Simulation summary

DFT (PBE) gives YNbO4 (space group P-4m2) (at 8 GPa) (remark: doubtful) a conduction-band effective mass of 0.63 m0.
DFT (r2SCAN) predicts that In2AlSb2As (space group P3m1) (-1.2% biaxial strain in the (0001) plane) has a lowest zone-center optical phonon frequency (negative if imaginary) of 33.97 cm-1.
r2SCAN+rVV10 gives ZnSnO2 (space group P4/nmm) an atomic volume of 14.4 Å^3/atom.
rigid-ion Morse (force field) predicts that MnZnTi2O6 (space group R3) (+1.5% shear, axes [1-100] and [11-20]) has a strain energy E_s of 0.715 meV per atom and a shearing stress (τ) of 1.419 GPa.
PBEsol+D3(BJ) predicts that AlBN2 (space group P-3m1) has a calculated band-gap energy of 2.11 eV.
SCAN gives Sn2HfTiO6 (space group Fm-3m) (on the lattice of Pb2HfTiO6) a calculated band-gap energy of 2.16 eV.
DFT (PBEsol) gives Cu3Ag3Sn2 (space group Pmm2) (+2% (001) biaxial strain, out-of-plane dimension fixed) a mean density of states in a window of roughly ±0.2 eV centred on E_F of 0.272 states/eV per atom and a direction-averaged in-plane stress σ_ip (positive for tension) of 4.175 GPa.
DFT (PBEsol) gives Cd2ZnTe3 (space group Imm2) (-2% biaxial strain in the (010) plane) a longest Zn bond length in the first coordination shell of 2.628 Å and a strain perpendicular to the (010) plane of 1.837 %.
Measurements on unstrained CsSnCl1.5Br1.5 (alloy, Pm-3m) find a band gap of 2.26 eV (diffuse reflectance). DFT (r2SCAN) gives Cs2Sn2Cl3Br3 (space group Cm) (in the Cs2Ge2Cl3Br3 lattice) a calculated band-gap energy of 0.18 eV.
LAK gives YScTaNbO8 (space group P2) a directional harmonic mean hole mass ⟨1/m_h*⟩⁻¹ of 2.070 m0.
DFT (PBE) predicts that KCuCl2 (space group P4/mmm) has a calculated direct band gap of 0.827 eV.
DFT (PBEsol) gives Ba2TaSnO6 (space group P4/mmm) (ε_biax = +3.6% in the (001) plane) an a of 4.298 Å, a c lattice constant of 8.259 Å, a density ρ of 7.297 g cm⁻³, a mean NN distance of 2.243 Å, a shortest Ta–neighbor distance in the first coordination shell of 1.929 Å and a longest Ta bond length in the first coordination shell of 2.149 Å.
DFT (PBEsol) gives LaPd2Sb2 (space group P4/nmm) (ε_biax = -0.5% in the (100) plane) an atomic volume of 22.2 Å^3/atom.
DFT (r2SCAN) gives GeSi7 (space group R3) an atomic volume of 18.6 Å^3/atom.
DFT (PBE) gives BaSrO2 (space group R-3m) (-1.5% biaxial strain in the (0001) plane) (remark: doubtful) a directional harmonic mean hole mass ⟨1/m_h*⟩⁻¹ of 1.067 m0.
DFT (PBE) gives Y3CrC7 (space group Cmcm) an atomic volume of 11.7 Å^3/atom.
DFT (PBEsol) predicts that In2S2Se (space group Cc) has a shortest S–neighbor distance in the first coordination shell of 2.540 Å and a longest S bond length in the first coordination shell of 2.797 Å.
r2SCAN+D3(BJ) gives wurtzite cuprous iodide (remark: doubtful: it includes the strain energy of another functional's geometry) a relative energy vs. the sphalerite-type polymorph of 2.40 meV per atom.
PET-OMAD-S (machine-learned potential) predicts that GaAlSb2 (space group P-4m2) (ε_biax = -3% in the (001) plane) has an atomic volume of 27.9 Å^3/atom.
LAK gives TaAl (space group Pm-3m) (remark: doubtful: it includes the strain energy of another functional's geometry) an energy relative to the C2/m phase of 219.7 meV per atom.
DFT-LDA gives BAl3As4 (space group Amm2) (+1.5% biaxial strain in the (100) plane) (remark: doubtful: the gap is so narrow that the bands may be inverted) a conduction-band effective mass of 0.10 m0.
DFT (PBEsol) gives Ga2Al3As5 (space group C2) a lowest zone-center optical phonon frequency (negative if imaginary) of 90.32 cm-1, an average high-frequency dielectric constant of 10.95 and an orientationally averaged refractive index in the long-wavelength limit of 3.309.
DFT (PBEsol) predicts that HfNb2VC4 (space group R3m) has an atomic volume of 10.7 Å^3/atom.
MACE-MPA-0 (machine-learned potential) gives Ru5Pt (space group P-6m2) a ΔE_f of 0.03 eV per atom.